{"compound": "WMoIrAl", "space_group": "Pmmm", "method": "DFT (PBEsol)", "density of states N(E) averaged over approximately EF ± 0.2 eV [states/eV per atom]": 0.477, "shear modulus (VRH average) [GPa]": 107.6, "Young's modulus E in the Hill approximation [GPa]": 284.8, "isotropically averaged Drude plasma energy [eV]": 4.681, "orientationally averaged ρλ figure of merit [10⁻¹⁶ Ω m²]": 11.97, "VRH Poisson's ratio": 0.323}
{"compound": "Nb2Mo4IrGa", "space_group": "Pm", "method": "TPSS", "density of states N(E) averaged over approximately EF ± 0.2 eV [states/eV per atom]": 1.089}
{"compound": "Au2AgGa", "space_group": "R-3m", "method": "DFT (LDA)", "average volume per atom [Å³ per atom]": 16}
{"compound": "VGeP", "space_group": "I4mm", "method": "PET-OMAD-S (machine-learned potential)", "shear modulus (VRH average) [GPa]": 134.2, "Young's modulus E in the Hill approximation [GPa]": 310.7, "c11 [GPa]": 318.5, "c12 [GPa]": 90.16, "c13 [GPa]": 59.76, "c33 [GPa]": 307.1}
{"compound": "W3TeSe8", "space_group": "R-3m", "method": "r2SCAN+rVV10", "heat of formation [eV atom⁻¹]": -0.1}
{"compound": "Mg2CoSn", "space_group": "P63/mmc", "method": "hybrid DFT (HSE06)", "density of states N(E) averaged over approximately EF ± 0.2 eV [states/eV per atom]": 0.392}
{"compound": "Li2InGaTe4", "space_group": "I-4", "method": "DD-PBE0", "theoretical smallest valence-to-conduction band gap at the same k-point [eV]": 2.453}
{"compound": "Cs2Rb3LiF6", "space_group": "C2", "method": "DFT (r2SCAN)", "remark": "without LO-TO splitting", "ω_max(Γ) [cm-1]": 421}
{"compound": "Y4N2O3", "space_group": "C2/m", "method": "DFT (r2SCAN)", "lowest zone-center optical phonon frequency (negative if imaginary) [cm-1]": 97.78, "average high-frequency dielectric constant": 4.877, "n∞ (orientational average)": 2.208}
{"compound": "NiCu3Al4", "space_group": "P4/mmm", "method": "DFT (r2SCAN)", "heat of formation [eV atom⁻¹]": -0.3}
{"compound": "LiNbO3-type MgTiO3", "space_group": "R3c", "method": "HISS", "CBM effective mass [m₀]": 1.60}
{"compound": "Zn2Pt5Cu", "space_group": "I4/mmm", "method": "DFT (PBEsol)", "shear modulus (VRH average) [GPa]": 80.69, "Young's modulus E in the Hill approximation [GPa]": 216.8, "c11 [GPa]": 367.8, "c12 [GPa]": 135.1, "c13 [GPa]": 197.5, "c33 [GPa]": 284.1}
{"compound": "YPtSb", "space_group": "F-43m", "system": "-0.75% uniaxial strain along [111]", "experiment": "unstrained YPtSb (F-43m): volume = 23.05 Å³/atom (diffraction)", "method": "PET-OMAD-S (machine-learned potential)", "average volume per atom [Å³ per atom]": 23}
{"compound": "In6NP4As", "space_group": "R3", "system": "+1% biaxial strain in the (0001) plane", "method": "DFT (PBEsol)", "strain energy [meV per atom]": 2.104, "mean biaxial stress (tension positive) [GPa]": 1.401}
{"compound": "Cu2Al2STe3", "space_group": "C2", "method": "DFT (PBEsol)", "hole effective mass (harmonic mean over directions) [m₀]": 0.287, "shear modulus (VRH average) [GPa]": 27.35, "Young's modulus E in the Hill approximation [GPa]": 71.84, "VRH Poisson's ratio": 0.313, "longitudinal wave speed cL in a polycrystal [km s⁻¹]": 4.455, "shear sound speed (polycrystalline) [km s⁻¹]": 2.322}
{"compound": "Ga5N4As", "space_group": "R3m", "method": "DFT (r2SCAN)", "theoretical bandgap energy [eV]": 0.0}
{"compound": "ZrAuAg2", "space_group": "I4/mmm", "method": "DFT (PBEsol)", "average volume per atom [Å³ per atom]": 18}
{"compound": "Ti2Nb2SeS", "space_group": "Imma", "method": "rev-vdW-DF2", "density of states N(E) averaged over approximately EF ± 0.4 eV [states/eV per atom]": 0.658}
{"compound": "TiVGe", "space_group": "P-62m", "method": "WC", "net spin moment [μB per atom]": 0.3}
{"compound": "half-Heusler TiIrAs", "space_group": "F-43m", "system": "at 8 GPa", "method": "DFT (r2SCAN)", "lowest zone-center optical phonon frequency (negative if imaginary) [cm-1]": 217.3}
{"compound": "2H-SiC", "system": "+2.4% biaxial strain in the (11-20) plane", "experiment": "unstrained SiC (2H, P63mc): band gap = 3.2 eV", "method": "r2SCAN0", "theoretical bandgap energy [eV]": 4.0}
{"compound": "AgNi2Ga", "space_group": "P4/mmm", "method": "mBEEF", "average volume per atom [Å³ per atom]": 13}
{"compound": "Y2H2O2SeS", "space_group": "Pm", "method": "SevenNet-0 (machine-learned potential)", "lowest zone-center optical phonon frequency (negative if imaginary) [cm-1]": 48.10}
{"compound": "NiCu2Si", "space_group": "I-4m2", "method": "DFT (r2SCAN)", "density of states N(E) averaged over approximately EF ± 0.2 eV [states/eV per atom]": 0.396, "average electron speed at the Fermi level [10⁵ m/s]": 7.382, "shear modulus (VRH average) [GPa]": 51.48, "Young's modulus E in the Hill approximation [GPa]": 141.7, "c11 [GPa]": 236.1, "c12 [GPa]": 148.6}